Calculated properties

formula  space group  case  method  remark  ω_max(Γ) [cm-1]  experiment
CdPbNa2Cl6  R3, no. 146  [1-100] axis strained by +1.5%, remaining dimensions unchanged  DFT-r2SCAN  without LO-TO splitting  244  -
AgAu4Sn  F-43m  -  DFT (LDA)  without LO-TO splitting  252  -
InPdRuCd  F-43m, no. 216  -  DFT-r2SCAN  without LO-TO splitting  182  -
AlZnHgSc  F-43m, no. 216  same cell size and shape as ScAgZnAl  PBEsol+SOC  without LO-TO splitting  231  -
Zn2CdBe2S5  R3m, no. 160  +1% isotropic strain within the (11-20) plane  MACE-MPA-0 (machine-learned potential)  without LO-TO splitting  567  -
Ga2In3As4Sb  R3m, no. 160  -1% isotropic strain within the (0001) plane  MACE-MPA-0 (machine-learned potential)  without LO-TO splitting  239  -
In4SSe  C2/m, no. 12  +2% equibiaxial strain in (001), other strain components zero  DFT-PBEsol  without LO-TO splitting  171  -
SnCdO2  I-42d, no. 122  -  MACE-MPA-0 (machine-learned potential)  without LO-TO splitting  312  -
Hf3Se2  I4/mmm, no. 139  same cell size and shape as Hf3Te2  rVV10  without LO-TO splitting  191  -
Sn3Ge3Si2  P3m1, no. 156  -  DFT-r2SCAN  without LO-TO splitting  439  -
HgMgS2  R-3m, no. 166  -  DFT-r2SCAN  without LO-TO splitting  389  -
Al3CoRh2Ti3  P-62m, no. 189  -  MACE-MPA-0 (machine-learned potential)  without LO-TO splitting  318  -
Zn2AgRu  P4/mmm, no. 123  same cell size and shape as RuCuZn2  MACE-MPA-0 (machine-learned potential)  without LO-TO splitting  276  -
HfZr2Cu  P4/mmm  +1.6% biaxial strain in the (001) plane, other dimensions held  DFT-HSE06  without LO-TO splitting  160  -
2H-SnS2  -  +1.5% [1-100]/[0001] shear strain  r2SCAN+D3(BJ)  without LO-TO splitting  345  unstrained SnS2 (P-3m1): highest zone-centre phonon = 339 cm⁻¹ (single crystal, room-temperature far-infrared reflectivity)
InScYMg  F-43m, no. 216  -  DFT-PBEsol  without LO-TO splitting  237  -
Nb2S  P4/nmm  +3% uniaxial strain along [110]  r2SCAN+D3(BJ)  without LO-TO splitting  323  -
TiNBr  R-3m, no. 166  -  HSE06+D3(BJ)  without LO-TO splitting  682  -
Ag5Sr  F-43m, no. 216  -  DFT (LDA)  without LO-TO splitting  262  -
NbTaCa4N6  C2, no. 5  -  HISS  without LO-TO splitting  814  -
Cu3Ni  Pm-3m  -  DFT-r2SCAN  without LO-TO splitting  269  -
NaLu2NbO6  R3  -  DFT-r2SCAN  without LO-TO splitting  700  -
Sr2SCl2  R-3m  -  rVV10  without LO-TO splitting  233  -
SbS2  C2/m, no. 12  -  rVV10  without LO-TO splitting  446  -
HgRh2Nb  I4/mmm, no. 139  +2% isotropic strain within the (001) plane  SevenNet-l3i5 (machine-learned potential)  doubtful: it relaxed to a cell whose proportions differ from the given one's by over 8%; without LO-TO splitting  158  -
ZnO  F-43m, no. 216  ε_[110] = -2.4%, uniaxial  DFT-HSE06  without LO-TO splitting  404  ZnO (P63mc): highest zone-centre phonon = 552 cm⁻¹ (the silent B1 mode, at 10 K, by inelastic neutron scattering, on a single crystal)
ZrLaBa2O6  C2/m, no. 12  -  DFT-HSE06  without LO-TO splitting  675  -
CoGe2  Pnnm, no. 58  same cell size and shape as IrGe2  DFT-HSE06  without LO-TO splitting  313  -
BeO  F-43m, no. 216  -  DFT (LDA)  without LO-TO splitting  748  BeO (bromellite, P63mc): highest zone-centre phonon = 1097 cm⁻¹ (Raman)
InAu2Y  Fm-3m, no. 225  same cell size and shape as ZrAu2In  SevenNet-l3i5 (machine-learned potential)  without LO-TO splitting  154  -
YInSc2N4  Cmmm, no. 65  -  DFT-PBEsol  without LO-TO splitting  623  -
Ga5Al2As4Sb3  R3m  -1.5% biaxial strain in the (10-10) plane, other dimensions held  DFT-PBEsol  without LO-TO splitting  375  -